First-principles data

LAK on r²SCAN geometries gives an O atom (bonded to 1 Ga and 3 Zn; 3.37 Å from the defect) at interstitial H (charge -1; as a hydroxyl; nearest metals Zn at 2.7 Å, In at 2.8 Å, Ga at 2.8 Å, In at 3.0 Å and Zn at 3.1 Å) in low-density a-InGaZnO4 model with ρ = 5.24 g·cm⁻³ (remark: such values missed their lab check; a learned potential made the glass; metals trap two of the electrons, and in HSE06 such forms are almost never as stable as charge +1; includes a lasting rearrangement of the glass) a NQCC C_Q for ¹⁷O of -2.43 MHz. DD-r²SCAN gives Co on Al's site in α-Al2O3 (R-3c) (in its lowest form at each charge) (remark: not checked against measurements) a V_rel (q = +1, EF = VBM) of -0.1 Å³ and a relaxation volume (charge state +1, electron reservoir at the CBM) of 8.0 Å³. r²SCAN with semicore states gives a Ga atom (bonded to 4 O at 1.81 to 1.90 Å) in amorphous InGaZnO_x (In/Ga/Zn molar ratio 3/1/2) (non-defective cell, melt-quench realization 5) (remark: such values missed their lab check; a learned potential made the glass) a ⁷¹Ga C_Q of -14.2 MHz. spin-polarized r²SCAN+rVV10 on geometries relaxed without spin predicts that a short-circuited Pt(111)/wurtzite Al0.67Sc0.33N(0001)/Pt(111) capacitor (8 cation planes thick, ordered alloy with zigzag chains of the rarer cation, fcc Pt strained to fit the film, single domain, with 1 N added for each outermost cation at its top interface, at the bottom electrode) (remark: the same calculation in r2SCAN+rVV10 missed its lab check; an interface reacted; includes any change in the interface's bonding) has an n-type SBH difference between polarization states (away from minus toward the electrode) of -0.37 eV. ωB97M(2)//PBE0-D3(BJ) gives the gas-phase reaction HfCp2(OiPr)2 → HfCp2H(OiPr) + Me2CO (remark: not checked against measurements) an enthalpy change of the reaction at 298 K of 175.6 kJ mol⁻¹. DD-PBE0 on HSE06 geometries predicts that H in an interstitial position (H_i) in wurtzite gallium nitride (P6_3mc, No. 186) (charge 0, spin 1/2, about C3v symmetry, nucleus: Ga with 4 N at 1.95 to 1.98 Å and 1 H at 2.05 Å, 2.05 Å from the atom with the most spin, mean of 3 alike) (remark: this charge is never the stable one; the isotropic part lacks core polarization) has an isotropic hyperfine parameter a(⁶⁹Ga) of -73.9 MHz and a dipolar hyperfine coupling T(⁶⁹Ga) (A∥ = A_iso + 2T) of 3.73 MHz. one-shot HSE06 on r²SCAN+rVV10 orbitals and geometries gives a free-standing (010) slab of monoclinic (P21/c) ZrO2 with 6 cation layers (2 H2O(ads) per side per cell, cell area 27 Å²) (remark: this method missed its lab check; sensitive to the arrangement of H; the k-mesh can miss a band edge) an ionization energy from the bulk VBM at the surface with the higher vacuum level of 6.79 eV and an ionisation energy from the bulk band edge (face with the lower vacuum level) of 6.25 eV. RPBE ΔSCF on r²SCAN+rVV10 geometries gives a C atom (bonded to 3 H and C) of intact adsorbed EtOH on bare W(110) surface (adsorbed at a surface density of 0.88 × 10¹⁴ per cm²) (remark: not checked against measurements) a core-level C 1s binding-energy shift (relative to C bonded to 3 H and C in gaseous EtOH, after adding the adsorbate-free surface's work function) of -0.77 eV. r²SCAN+rVV10 gives Hf_Al at the 180° (10-10) domain wall in wurtzite AlN (IDB* (zigzag) domain wall, total defect charge q = +1, one per 185 Å² of wall area, no bowing or kinks during wall motion) (remark: not checked against measurements) a DW migration barrier, defect-free, same wall area of 6.034 eV. r²SCAN + Boltzmann transport with electron-phonon scattering gives B2 ZnSc (Pm-3m, No. 221) (remark: this method missed its lab check) a phonon contribution to the electrical resistivity at 295 K of 20.2 μΩ·cm and a carrier mean free path of the electrons at 295 K, as the ρλ product over the electron-phonon resistivity of 5.25 nm. r²SCAN+rVV10 gives 3-atom Ti cluster on CH3-covered Si(111) with full coverage of one CH3 on each top-layer Si atom (most favorable adsorption geometry found, cluster unreacted with the surface) (remark: this method missed its lab check; rests on an intact structure that is metastable against reacting with the surface) an E_f/atom, referenced to the bulk metal of 3.28 eV and a mean adsorption energy per atom relative to free atoms (positive = exothermic) of 1.60 eV. DFT (r2SCAN) predicts that an O atom (bonded to 3 Ga; 3.70 Å from the defect) at an O vacancy holding one H (charge -1; as H on metal; the missing O was bonded to 1 In and 2 Ga; nearest metals Ga at 1.9 Å, In at 2.0 Å, Ga at 2.4 Å, Ga at 3.4 Å and Ga at 3.6 Å) in amorphous oxide of In and Ga in the atomic ratio 1:5 (remark: such values missed their lab check; a learned potential made the glass; metals trap two of the electrons, and in HSE06 such forms are almost never as stable as charge +1) has a NQCC C_Q for ¹⁷O of 5.85 MHz and an asymmetry parameter η of the electric field gradient tensor of 0.10. Experimentally, WTe2 (Pmn21) has a = 3.496, b = 6.282, c = 14.073 Å (orthorhombic Td, earlier experimental lattice parameter, on the paper's own axes). DFT (r2SCAN) gives Td-tungsten ditelluride (lattice parameters a < b < c) (remark: without dispersion, so weakly bound layers or chains may lie too far apart) a lattice constant a of 3.511 Å, a lattice parameter b of 6.306 Å and a cell length c of 15.084 Å. hybrid DFT (HSE06) gives Si on Ga's site next to a vacancy of As in zinc-blende GaAs (F-43m) (net spin 0 μB at charge 0 and 1 μB at charge -1) (remark: the same atoms are lower as another defect; one vibration describes it poorly; such values missed their lab check) a mean number of phonons emitted (Huang–Rhys factor) on relaxing in charge state 0 from the charge -1 geometry of 31, an effective phonon energy ħΩ in charge state 0, along the 0/-1 configuration coordinate of 11 meV, a mean number of phonons emitted (Huang–Rhys factor) on relaxing in charge state -1 from the charge 0 geometry of 43, an effective phonon energy ħΩ in charge state -1, along the 0/-1 configuration coordinate of 12 meV and a 0 K emission peak width (FWHM) for capture of a VBM hole by the -1 charge state of 0.11 eV. harmonic transition-state theory on rev-vdW-DF2 predicts that the reaction Ru(EtCp)(dmpd)* + O* → Ru(CH3C(CH)CHC(CH2)CH3)(EtCp)* + OH* on Ru(10-15) (dmpd: 2,4-dimethylpentadienyl) (remark: this method missed its lab check on barriers; a lower minimum lies just before the saddle) has a log10 of the site-normalized forward rate constant in s⁻¹ at unit coverages, 200 °C of 12.7, a log10 of the site-normalized forward rate constant in s⁻¹ at unit coverages, 300 °C of 12.7 and a log10 of the site-normalized forward rate constant in s⁻¹ at unit coverages, 400 °C of 12.7. DD-PBE0 on HSE06 geometries gives the H-H pair (H_i–H_i) in 4H-silicon carbide (P6_3mc, No. 186) (4H stacking, Q = -1, electron spin 1/2, roughly C1 defect geometry) (remark: this charge is never the stable one) a spin population summed over all C atoms of 0.36 electrons, a spin population summed over all H atoms of 0.45 electrons and a spin population summed over all Si atoms of 0.19 electrons. DFT (PBEsol) predicts that the 180° DW on (31-40) in wurtzite-type AlN (IDB* wall with one kink per 3.5 unit cells, moving by kink propagation, +4% biaxial strain in the basal plane) (remark: not checked against measurements) has a domain wall energy of 223 mJ/m², an areal energy barrier for rigid domain-wall motion by one step of 82.8 mJ/m² and a polarisation change across the domain wall of 227.6 μC/cm². DFT (PBEsol) gives a 5-atom Pt cluster on the bare m-HfO2(-111) surface (most favorable adsorption geometry found, cluster unreacted with the surface) (remark: the same calculation in r2SCAN+rVV10 missed its lab check; the program warned about an electronic state) a mean adsorption energy per atom relative to free atoms (positive = exothermic) of 4.73 eV. optB88-vdW//rev-vdW-DF2 predicts that CH2C(O)CHC(CH)O adsorbed on the Mo (111) facet (remark: the same calculation in rev-vdW-DF2 missed its lab check) has a formation energy E_f with respect to gaseous CH4, H2O and H2 of 3.15 eV. r²SCAN+rVV10 on rev-vdW-DF2 geometries predicts that an ordered monolayer of the silanetriol C6H8O3Si (O-H* + R-Si(OH)3 → O-Si(OH)2R* + H2O, R = phenyl) on α-cristobalite SiO2(101) (4.9 single silanols/nm²) (remark: this kind of calculation missed its lab check; the silanes aren't cross-linked; at one density or more, includes a rearrangement of the surface) has a preferred areal density based on per-molecule energy (2.45 versus 4.9) of 2.45 molecules/nm². r²SCAN+rVV10 on rescaled rev-vdW-DF2 geometries predicts that As_Si in PtSi(011) (Si termination, depth 3.1 Å) (unit cell with b < a < c) (remark: the same calculation in rev-vdW-DF2 missed its lab check on pure metals) has a substitutional impurity formation energy (μ_As set by gaseous AsH3 minus 3/2 H2, μ_Si by bulk solid Si) of 0.76 eV and an E_segr from a like site at 5.1 Å depth to this site (negative if exothermic) of 0.15 eV. r²SCAN with HSE06 band edges gives interstitial Cu in wurtzite ZnO (P63mc) (with the pure elements as reservoirs) (remark: a lower state may be missing; not checked against measurements) a formation energy with the Fermi level at midgap of 1.78 eV and a most stable charge state with the Fermi level at midgap of 1 e. rev-vdW-DF2//r²SCAN+rVV10 gives the reaction [C2HN3]H* + RuO4 → [C2HN3]ORuO2(OH)* at a full inhibitor layer of 1,2,4-triazole (bound by triazole → C2H2N3* + ½ H2; 5.4 per nm²) on pristine Cu(111) (supercell area of 1.48 nm²) (remark: not checked against measurements; from a constrained structure, not a true saddle) a transition-state energy relative to the separated reactants of 0.91 eV and an Ea from the adsorbed state of 1.32 eV. HSE06 (relaxed in HSE06) predicts that H_i in a-In-Ga-Zn-O (In:Ga:Zn = 1:3:6) (S5 (154-atom structural model)) (remark: a learned potential made the glass; the activation energy is too high, to judge by measurements) has a minimax barrier for long-range diffusion starting at the lowest-energy site, charge state +1 of 1.30 eV.